How well do first-principles methods describe LiTiO(PO4) (P-1)?

Volume. Calculations give 10.82 Å³/atom with DFT (r2SCAN). Experiment gives 10.91 Å³/atom (diffraction).